crystal & symmetry & system & observed & method & cell volume per atom [Å3/atom] \\
\hline
beta-TeO₂ & Pbca, orthorhombic & non-spin-polarized & TeO2 (Pbca): volume = 15.36 Å³/atom (diffraction) & r2SCAN+rVV10 & 15.2 \\
V5Si3 & I4/mcm & - & volume = 13.21 Å³/atom (diffraction) & r2SCAN meta-GGA & 12.8 \\
Fe₃Ni₁₃ & P6̄m2, hexagonal & - & - & r2SCAN meta-GGA & 10.8 \\
YFeSi & P4/nmm, tetragonal & - & - & r2SCAN meta-GGA & 18.4 \\
TiFe2 & I4/mmm & - & TiFe2 (P63/mmc): volume = 13.00 Å³/atom (diffraction) & r2SCAN meta-GGA & 13.2 \\
BaYGaTe₄ & Pnma, orthorhombic & - & - & r2SCAN meta-GGA & 38.7 \\
BaCoTe3 & Pbcm & - & - & r2SCAN meta-GGA & 35.6 \\
CuNbCO5 & P-1 & - & - & r2SCAN+rVV10 & 10.8 \\
FeCuAsI & P4/nmm & - & - & r2SCAN+rVV10 & 22.9 \\
Sc2TiSi & P4/nmm & - & - & r2SCAN meta-GGA & 20.3 \\
NaFeGa₄O₈ & P2/m, monoclinic & - & - & r2SCAN+U & 10.6 \\
MgSi₅ & P2₁/m, monoclinic & - & - & r2SCAN meta-GGA & 19.9 \\
LiTaNb₂N₄ & Pmma, orthorhombic & - & - & r2SCAN meta-GGA & 10.1 \\
CuBeSCl & R3m, rhombohedral & - & - & r2SCAN meta-GGA & 16.4 \\
In₂Ge₃Sb₂ & Pc, monoclinic & - & - & r2SCAN+rVV10 & 29.3 \\
ZnRh₂SnO₆ & Cm, monoclinic & - & - & r2SCAN+rVV10 & 11.3 \\
BaZn₄O₅ & Pca2₁, orthorhombic & - & - & r2SCAN meta-GGA & 13.7 \\
Mg7ZnCo8N8 & P-4m2 & - & - & r2SCAN meta-GGA & 12.2 \\
Cr₂GeC & R3̄m, rhombohedral & - & - & r2SCAN meta-GGA & 12.1 \\
WMo2N6 & P-62m & - & - & r2SCAN meta-GGA & 9.5 \\
Mn₂FeCo & P4/mmm, tetragonal & - & - & r2SCAN meta-GGA & 12.3 \\
MgVCoPd5 & P4/mmm & - & - & r2SCAN meta-GGA & 14.4 \\
ScSnSbS₅ & P2₁/m, monoclinic & - & - & r2SCAN+rVV10 & 23.5 \\
SnSiF & P2/c, monoclinic & - & - & r2SCAN+rVV10 & 19.6 \\